crystal  symmetry  system  functional  remark  result  observed
K1 Mn2 P2  I4/mmm  -  HSE06  -  computed band gap 0.00 eV  -
B4 Co1 Y1  Cmcm  -  r2SCAN  -  bulk modulus K 220 GPa  -
Co2 Fe1 Li3 O6  C2/m  -  r2SCAN+U  -  density ρ 4.99 g/cm3; ΔE vs. competing phases 76 meV/atom  -
Mg2 O12 Zr5  P1  -  r2SCAN  -  density ρ 5.26 g/cm3; ΔE vs. competing phases 32 meV/atom; cohesive energy 7.02 eV atom⁻¹  -
BaBe3O4  P6322  -  r2SCAN  -  magnetization M 0.00 μ_B/atom  -
Na2CdO2  Pbcn  -  PBE  -  computed min. direct gap 1.00 eV  -
vacancy-ordered double perovskite Cs2TeBr6  Fm-3m  -  r2SCAN+rVV10  -  average volume per atom 35.6 Å^3/atom  volume 35.71 Å³/atom (diffraction)
In5 Pm1 Rh1  P4/mmm  -  r2SCAN  4f moments left out  magnetization M 0.00 μ_B/atom  -
Bi2 Mn1 Te4  R-3m  -  r2SCAN+rVV10  -  bulk modulus K 32 GPa  -
Ba1 Cs2 S2  Ibam  -  r2SCAN+rVV10  -  density ρ 3.62 g/cm3; ΔE vs. competing phases 147 meV/atom; cohesive energy 3.59 eV atom⁻¹  -
Ba1 Mn2 P2  I4/mmm  double counting: following, kelvin: 600  PBEsol+DMFT at 600 K  -  share of the density of states projected onto magnetic ions at the poorer gap edge in dynamical mean-field theory (0 if there is no gap or a wide band sets it) 0.0 %  -
Ag1 As1 O3  P-1  -  PBEsol  -  formation energy from the elements -0.91 eV atom⁻¹  -